First-principles data

Crystal & Symmetry & Functional & Remark & Result & measured \\
\hline
Pt2Ge3 & P-3m1, #164 & HSE06 hybrid DFT & doubtful: it includes the strain energy of another functional's geometry & ΔHf -0.3 eV/atom & - \\
Nb3VO10 & Pm, #6 & r2SCAN meta-GGA & - & electron effective mass 2.27 m_0 & - \\
AlTaNi2 & P4/mmm, #123 & PET-OMat-S (machine-learned potential) & - & bulk elastic modulus 180 GPa & - \\
C28H12F4N4O2S2 & P-1, #2 & HSE06+D3 & - & unit-cell edge length a 7.101 Å; b-axis length 7.913 Å; lattice parameter c 11.57 Å; crystal density 1.620 g/cc; average nearest-neighbor distance ⟨dNN⟩ 1.236 Å; shortest F nearest-neighbour distance 1.327 Å & a = 7.971, b = 11.72, c = 7.066 Å (single crystal, 298 K, single-crystal X-ray diffraction, on the paper's own axes) \\